DFT results

## Ca1 Pb2 S4 Sr1 (P21/m)
r2SCAN results
net magnetic moment: 0.00 μB per atom

## TiRuP (P-62m)
r2SCAN results
density: 7.29 g/cm³
energy above competing phases: 12 meV/atom
cohesive energy: 5.89 eV/atom
states at Fermi level: 0.90 per eV per atom

## Ca1 Ga1 Si1 (P-6m2)
r2SCAN results
share of sunlight that a flat surface absorbs: 54 %
plasmonic quality −ε1/ε2 at 532 nm: 0.00
reflectance at 532 nm: 39 %
transmittance of daylight through a film 10 nm thick: 43 %
contrast of the reflectance between polarisations at 532 nm: 20 points

## As1 H1 Si1 (P21/m)
HSE06+D3 results
volume: 17.6 Å³ per atom

## Ca2 H2 Na1 Pd3 (P4/mmm)
r2SCAN results
formation energy: -0.50 eV per atom

## Li2 Sb1 (Cmcm)
r²SCAN+rVV10 results
volume: 19.7 Å³ per atom
experimental value: Li2 Sb1 (P-62c): volume 19.83 Å³/atom (diffraction)

## Mn8Be3B6 (Cmmm)
r2SCAN results
density: 5.78 g/cm³
energy above competing phases: 71 meV/atom
cohesive energy: 4.70 eV/atom
states at Fermi level: 0.35 per eV per atom

## TiOsS (F-43m)
PBEsol results
net magnetic moment: 0.00 μB per atom